DFT results

In experiments on Mg2Y (P63/mmc), the formation enthalpy is -42.61 kJ/mol (calorimetry).
Task: estimate the SevenNet-0 (machine-learned potential) result for Mg2Y (I41/amd).
Answer: formation energy 0.0 eV per atom

Q: What does DFT (PBEsol) give for Rb3K2CuP2 (R-3m)?
A: The formation energy is -0.2 eV per atom.